DFT results

zirconium disulfide in #29, (100) surface, 12.8 Å film / DFT (r2SCAN) / VBM depth below vacuum: 4.43 eV [measured: ZrS2 (P-3m1): ionisation energy = 6.9 eV (single crystal, (001) face, photoemission threshold)]
ordered Hf0.4Zr0.6N in #12, (100) surface, 18.5 Å film / DFT-PBEsol / electronic density of states near the Fermi level (within about 0.2 eV): 0.350 states/eV per atom
Ga5AlAs6 in #146, neutral arsenic-on-gallium antisite (As(Ga)) (site 3 of 3), 48-atom cell / DFT-PBE / average nearest-neighbor outward relaxation at the defect site: 0.124 Å / maximum change in position of a host atom: 0.129 Å
ordered W0.25Mo0.75Te2 in #187, neutral tellurium monovacancy (V(Te)) (site 2 of 4), 36-atom cell / rev-vdW-DF2 / average nearest-neighbor outward relaxation at the defect site: 0.481 Å / maximum change in position of a host atom: 1.758 Å
GeSi2C2Sn in #8, (010) surface, 5.2 Å film / DFT-PBEsol / work function φ: 4.89 eV
ordered WSe0.5Te1.5 in #6, neutral selenium monovacancy (V(Se)) (site 1 of 2), 24-atom cell / r2SCAN+D3(BJ) / average nearest-neighbor outward relaxation at the defect site: -0.049 Å / maximum change in position of a host atom: 0.144 Å
Cs6AuCuO2 in #187, neutral cesium monovacancy (V(Cs)) (site 2 of 2), 30-atom cell / WC / total spin moment per cell: 1 Bohr magnetons / largest local magnetic moment (spin contribution): 0.243 Bohr magnetons
ordered Ga1.5Al0.5O3 in #146, neutral oxygen monovacancy (V(O)) (site 1 of 2), 40-atom cell, from the pure elements / DFT-PBE (remark: doubtful: it includes the strain energy of another functional's geometry) / ΔE_f: 4.93 eV
Hf2Au in #139, under -0.75% of biaxial strain in the (001) plane / DFT-PBE / electronic density of states near the Fermi level (within about 0.4 eV): 0.475 states/eV per atom
PdNiSi2 in Pmm2, (110) surface, 6.8 Å film / DFT (r2SCAN) / electronic density of states near the Fermi level (within about 0.2 eV): 0.308 states/eV per atom
SiH in P-3m1, sheet, 4 layers / rev-vdW-DF2 / VBM depth below vacuum: 5.32 eV
MgNi2O3 in #164 / DFT-PBEsol / cell volume per atom: 8.8 Å³ per atom
Na3AgGe2S6 in P1 / rSCAN (remark: doubtful: it includes the strain energy of another functional's geometry) / formation energy referenced to the Cmc21 phases of Ag2GeS3 and Na2GeS3: 10.37 meV atom⁻¹
alpha-molybdenum disilicide in #139 / DFT (r2SCAN) (remark: doubtful: it includes the strain energy of another functional's geometry) / formation energy: -0.46 eV/atom [measured: formation enthalpy = -31.48 kcal/mol (298 K)]
LaYNb2O8 in #5 / DFT-PBE (remark: doubtful: it includes the strain energy of another functional's geometry) / formation energy referenced to the C2/c phases of LaNbO4 and YNbO4: 11.27 meV atom⁻¹
Al2TaNbO8 in #8 / MACE-MPA-0+D3(BJ) (machine-learned potential) / cell volume per atom: 12.1 Å³ per atom